Calculated properties

| Compound | Symmetry | Theory | Result |
|---|---|---|---|
| monoclinic Ba1 O6 Sr5 | C2/m, #12 | HSE06 | calculated energy gap 4.44 eV |
| triclinic Al17 Gd8 Lu4 N3 O45 Si3 | P1, #1 | an estimate of Ce³⁺'s light (r²SCAN+U ΔSCF and a learned potential's force constants, scaled to measurement) | est. Ce(III) 5d-to-4f transition energy in emission 1.71 eV |